[HSE06@PBE] MgZnO2 (Cm): computed bandgap = 3.71 eV [experimental value: Mg0.5Zn0.5O (alloy): band gap = 4.5 eV (film, metastable solid solution)]
[MACE-MPA-0 (machine-learned potential)] Heusler MnNi2Sn (Fm-3m), -2% uniaxial strain along [110]: volume per atom = 13.9 A^3/atom [experimental value: unstrained MnNi2Sn (Fm-3m): volume = 13.85 Å³/atom (diffraction)]
[revTPSS] Mn2S3 (manganese(III) sulfide) (R-3c, no. 167) (remark: doubtful: it includes the strain energy of another functional's geometry): formation energy from the elements = -0.59 eV atom⁻¹
[PBEsol0] tetragonal PTO: computed lowest direct bandgap = 4.199 eV
[LDA+U] TiHfSrPbO6 (Pmm2, no. 25) (remark: doubtful): average electron effective mass = 0.76 m_e
[Stillinger-Weber (force field)] ZnHgSTe (R3m, no. 160): arithmetic mean of the Voigt and Reuss shear moduli = 20.41 GPa, VRH Young's modulus = 56.31 GPa, second-order elastic constant C11 = 113.0 GPa, second-order elastic constant C12 = 66.52 GPa, second-order elastic constant C13 = 60.55 GPa, second-order elastic constant C33 = 100.8 GPa
[PBEsol] Al2NP (P3m1, no. 156), +2% (0001) biaxial strain: E_strained − E_unstrained = 8.332 meV atom⁻¹, mean in-plane stress σ_∥ (positive = tensile) = 4.368 GPa
[HSE03] SnGe3S4 (Pm, no. 6): computed bandgap = 1.33 eV [experimental value: Ge0.75Sn0.25S (Pnma): band gap = 1.4 eV (nanostructure, diffuse reflectance)]
[HSE06] Bi2Te3 (R-3m): computed bandgap = 0.58 eV [experimental value: band gap = 0.15 eV (tellurobismuthite)]
[LDA] MnCrP2S6 (C2, no. 5), +1.5% biaxial (001) strain at constant perpendicular cell length (remark: doubtful: the average over energy may be far from the value at the Fermi level itself, and can even change the other way): N(E) within ~0.2 eV of E_F = 0.232 states/eV per atom, spin polarization near E_F = -82.32 %
[WC] Mn2SrO4 (Fddd, no. 70), lattice parameters set to CaMn2O4 values: magnetization M = 0.00 Bohr magnetons per atom
[PBEsol] TiAl2BaO6 (R32, no. 155) (remark: without LO-TO splitting): top zone-centre optical mode = 788 cm⁻¹